Calculated properties

crystal; symmetry; theory; volume [Å³/atom]; measured
2H-MoSe2; No. 194; r2SCAN+D4; 22.9; -
indium sulfide (In2S3); No. 160; rev-vdW-DF2; 24.4; In2S3 (R-3c): volume 21.83 Å³/atom (diffraction)